| Formula | Symmetry | Case | Theory | Remark | Calculated band gap Eg [eV] | measured |
|---|---|---|---|---|---|---|
| monoclinic Cd3SSeTe | Cc, No. 9 | (010) slab, thickness t = 11.3 Å | GGA-PBEsol | - | 1.20 | - |
| rhombohedral ScInSe2 | R3m, No. 160 | (11-20) slab, thickness t = 7.6 Å | HSE | - | 1.28 | - |
| orthorhombic scandium orthotantalate (ScTaO4) | Pnc2, No. 30 | - | DD-RSH-CAM | - | 6.09 | - |
| monoclinic Ca3NbVO8 | Cm, No. 8 | - | r²SCAN | - | 3.91 | - |
| triclinic iridium ditelluride | P-1, No. 2 | - | HISS | - | 0.00 | IrTe2 (C2/m): band gap = 0 eV (a metal, no gap) |
| Sc2Ni2Zn | - | (010)-oriented slab, around 8 Å in thickness, indices relative to the ordered structure's axes, outermost Ni exchanged for Co | HISS | - | 0.00 | - |
| monoclinic La2GaN3 | C2/c, No. 15 | (001) slab, thickness t = 17.8 Å | HISS | - | 2.95 | - |
| monoclinic Mg5STeSe3 | Cm, No. 8 | - | DD-PBE0 | - | 3.17 | - |
| tetragonal TiTaCo2 | P4/mmm, No. 123 | - | LDA | - | 0.00 | - |
| Al2Cu | - | (010) film, about 8 Å thick ({110} on the underlying cubic axes) | HISS+SOC | - | 0.00 | - |
| GdNbO4 | I41/amd | - | HSE | - | 5.61 | GdNbO4 (C2/c): optical gap = 4.93 eV (from a fit that allows for excitons, at an unstated temperature, by diffuse reflectance, on a powder) |
| tetragonal Co4Ni | I4/m, No. 87 | - | LDA | - | 0.00 | - |
| trigonal PbClI | P3m1, No. 156 | atomically thin sheet, 2L | GLLB-SC | - | 4.85 | - |
| triclinic MgPbTeSe | P-1, No. 2 | - | GGA-PBEsol | - | 0.59 | - |
| monoclinic MnNiV2O7 | C2, No. 5 | - | HSE | not the ground state; doubtful: it relaxed to a cell whose proportions differ from the given one's by over 8% | 3.00 | - |
| trigonal La3AlGa4SnO14 | P3, No. 143 | - | r²SCANh | - | 5.16 | - |
| MgScRhPd | F-43m | - | r²SCAN | - | 0.00 | - |
| rhombohedral LaNiCu2 | R3m, No. 160 | (11-20) slab, thickness t = 4.1 Å | r²SCAN+rVV10 | - | 0.00 | - |
| hexagonal BaPtZn | P63/mmc, No. 194 | (11-20) slab, thickness t = 6.6 Å | HSE | - | 0.00 | - |
| monoclinic Cs2MoO2S2 | C2/c, No. 15 | (001) slab, thickness t = 13.1 Å | SG4 | - | 2.55 | - |
| Ca6Mg2N | Fm-3m | (111) surface, 5.9 Å film | HSE | - | 0.00 | - |
| orthorhombic Na5InO4 | Pmmn, No. 59 | (010) slab, thickness t = 3.8 Å | r²SCAN | - | 1.24 | - |
| rhombohedral RhCu5 | R32, No. 155 | (10-10) slab, thickness t = 6.4 Å | HSE | - | 0.00 | - |
| orthorhombic Zr3Ti2N5 | Immm, No. 71 | (010) slab, thickness t = 6.7 Å | HSE12s | - | 0.00 | - |
| CuIn6Sb2 | P-62m | (10-10) surface, 20.4 Å film | GGA-PBEsol | - | 0.00 | - |
| Ba4InO | - | (001)-oriented slab, thickness: approx. 9 Å, indexing: ordered cell | HSEsol | - | 0.00 | - |
| orthorhombic Pd8AuSn2 | Immm, No. 71 | (001) slab, thickness t = 17.9 Å | HSE | - | 0.00 | - |
| InSnSb | P3m1 | (11-20) surface, 10.7 Å film | HISS+SOC | - | 0.00 | - |
| Ge2SeTe | Pmc21 | - | GW (G₀W₀@r²SCAN) | - | 0.88 | - |
| Sc2Cu2Sn | Cmmm | - | rMS-RPBEl | - | 0.00 | - |
| tetragonal RbSrCl2Br | P4/mbm, No. 127 | (100) slab, thickness t = 11.4 Å | GW (G₀W₀@r²SCAN) | - | 7.63 | - |
| CrNiP | Pnma | (010) surface, 3.5 Å film | PBEsol+DMFT | not the ground state | 0.00 | - |